Simulation summary

[HSE06@PBE] Li2HfMoO6 (lithium hafnium molybdenum oxide) (No. 148): theoretical bandgap = 4.02 eV
[PBEsol] ordered CuIn0.5Ga0.5S2 (No. 82): calculated density = 4.681 g cm⁻³, average nearest-neighbor distance = 2.303 Å, cell length a = 5.378 Å, lattice parameter c = 10.79 Å, ⟨d⟩ from the S site to its 4 NNs = 2.334 Å
[r2SCAN] ThCN (No. 12) (remark: without LO-TO splitting): top zone-centre optical mode = 1898 1/cm
[PET-MAD-S 1.6 (machine-learned potential)] ScGa5N6 (scandium gallium nitride) (No. 156): elastic stiffness constant C44 = 57.62 GPa, VRH Poisson's ratio = 0.298, longitudinal wave velocity of the polycrystalline aggregate = 7.172 km s⁻¹, polycrystalline shear wave velocity = 3.848 km s⁻¹, elastic Debye temperature θD = 560.8 K
[PBEsol+SOC] ReSSe, two-dimensional (2D) nanosheet: electronic density of states near the Fermi level (within about 0.2 eV) = 0.597 states/eV per atom
[r2SCAN] ordered CdS0.5Se0.5 (No. 156): theoretical bandgap = 1.20 eV
[PBE] Y-Sc-Au-Ga compound YScAuGa (No. 215): theoretical bandgap = 0.00 eV
[GLLB-SC] ordered W0.5Mo0.5Se2 (No. 51): theoretical bandgap = 1.21 eV [experimental value: W0.5Mo0.5Se2 (monolayer, P63/mmc): optical gap = 1.63 eV (monolayer, 12 K, photoluminescence)]
[SevenNet-0 (machine-learned potential)] Ga2ScAlO6 (gallium scandium aluminum oxide) (No. 146), R3 ordered phase, 12% dissimilar pairs: formation energy = -2.55 eV atom⁻¹
[PBE+D3(BJ)] Hf3ZrSe8 (C2/m), -1.6% biaxial strain in the (100) plane: cell length a = 25.22 Å, b-axis lattice constant = 3.664 Å, lattice parameter c = 6.334 Å, calculated density = 7.375 g cm⁻³, average nearest-neighbor distance = 2.656 Å, shortest Se–neighbor distance in the first coordination shell = 2.653 Å
[r2SCAN] BiO2 (P42/mnm), started as Imma: calculated density = 8.656 g cm⁻³, average nearest-neighbor distance = 2.224 Å, cell length a = 5.111 Å, lattice parameter c = 3.539 Å, minimum pair distance r_min around Bi sites = 2.224 Å
[PBE+D3(BJ)] Y2Te2S (No. 166), using the Bi2Te2S cell parameters (remark: without LO-TO splitting): top zone-centre optical mode = 224 1/cm